DFT results

Formula & Symmetry & Case & Functional & Remark & Result & experiment \\
\hline
B20 AlPt & #198 & - & HSEsol & - & DOS near E_F (about ±0.4 eV) 0.178 states/eV per atom & - \\
barium orthosilicate (010) surface & #11 & 8.5 Å thin film & HSE12s & - & electron affinity 1.6 eV & - \\
MgPb₄S₅ & #79 & - & r²SCAN & - & m_e* 0.26 m0 & - \\
HNaSeZn & #166 & copper substitutional on zinc (Cu_Zn), substituted fraction x = 1/8 & SCAN0 & doubtful & theoretical largest gap near E_F 2.134 eV & - \\
Hf₂Si₂Ta (100) surface & #127 & 16.9 Å thin film & r²SCAN & - & surface energy per unit area 2.8 J/m² & - \\
Ba₂F₆Ni & - & (0001) film, ≈9-Å-thick layer, indices in the ordered crystal's lattice basis & TASK & - & VBM depth below vacuum 3.9 eV & - \\
P₃Sr₂Zn₂ & #2 & arsenic substitutional on phosphorus (As_P) (4-fold site), substituted fraction x = 1/12 & PBEsol+D3 & doubtful: it includes the strain energy of another functional's geometry & substitutional energy 0.2 eV & - \\
Cs2ThI2Br4 & I4/mmm & - & HSE06 & doubtful & direction-averaged hole mass m_h (harmonic mean) 1.401 m0 & - \\
H₆LuNaRu & #216 & neutral sodium vacancy (V_Na), periodic cell with 36 atoms & r2SCANh & - & theoretical largest gap near E_F 2.976 eV; theoretical energy separation between the highest filled and lowest empty states 0.000 eV; net spin magnetization integrated over the cell 1 Bohr magnetons; max. atomic spin moment m_s 0.214 Bohr magnetons & - \\
O₄PdPtRb₂ (010) surface & #38 & 9.7 Å thin film & HSE06 & - & DOS near E_F (about ±0.2 eV) 0.499 states/eV per atom & - \\
CoLa₈Rh₃ & #166 & zirconium substitutional on lanthanum (Zr_La) (next to 3 Rh), substituted fraction x = 1/16 & r2SCAN+SOC & doubtful: it includes the strain energy of another functional's geometry & substitutional energy 0.8 eV & - \\
wurtzite zinc(II) selenide & #186 & bismuth substitutional on selenium (Bi_Se), substituted fraction x = 1/18 & r²SCAN & - & unit-cell parameter a 4.014 Å; c 6.645 Å; average nearest-neighbor distance at the 4-coordinate dopant site 2.641 Å; relative change in mean atomic volume 1.835 % & - \\
PdPt₆Sn & #123 & neutral platinum vacancy (V_Pt) (next to 4 Pd and 8 Pt), periodic cell with 32 atoms & rev-vdW-DF2 & - & DOS near E_F (about ±0.4 eV) 1.057 states/eV per atom & - \\
AgCrO3F & C2/m & sheet, 2 layers & HSE06+D3 & - & cleavage energy 0.4 J/m² & - \\
Fe₄Hf₅Mn & #123 & - & MACE-MPA-0 (machine-learned potential) & - & volume 15 Å3/atom & - \\
CaYCu2Ga4 & Amm2 & (110) surface, 8.9 Å film & PBEsol & - & WF 3.4 eV & - \\
La2TaN3O & Immm & (100) surface, 9.9 Å film & r²SCAN & - & theoretical band gap E_g 1.1 eV & - \\
Ba₃Ga₂Zn₄ & #12 & neutral zinc vacancy (V_Zn) (next to 2 Ga and 1 Zn), periodic cell with 27 atoms & r2SCAN+SOC & - & DOS near E_F (about ±0.4 eV) 0.800 states/eV per atom & - \\
lanthanum lutetium oxide & #194 & neutral lutetium vacancy (V_Lu), 30-atom simulation cell, with respect to the elemental phases & HSE06 & doubtful: it includes the strain energy of another functional's geometry & formation enthalpy 14.7 eV & - \\
Ga₆ScY₂ & #162 & - & PBEsol & - & unit-cell parameter a 7.315 Å; c 3.704 Å & - \\
Al₃Ga₄InSe₈ & #156 & silicon substitutional on aluminum (Si_Al) (site 1 of 3), substituted fraction x = 1/12 & HISS & doubtful & theoretical largest gap near E_F 1.111 eV; net spin magnetization integrated over the cell 0.500 Bohr magnetons; max. atomic spin moment m_s 0.034 Bohr magnetons & - \\
RhCo3 & Pm-3m & (311) surface, 6.5 Å film & PBEsol & - & DOS near E_F (about ±0.2 eV) 1.277 states/eV per atom; electron spin polarization in an energy window around E_F -58.15 %; max. atomic spin moment m_s 1.954 Bohr magnetons & - \\
Ga₄In₄Se₇Te & #1 & - & HSE06+D3(BJ) & - & theoretical largest gap near E_F 1.206 eV; theoretical energy separation between the highest filled and lowest empty states 1.206 eV & - \\
calcium pyrovanadate (110) surface & #12 & 5.6 Å thin film & GW (G0W0@PBE) & - & theoretical band gap E_g 6.9 eV & bulk Ca2V2O7 (P-1): band gap 2.67 eV (powder, UV-visible absorption edge) \\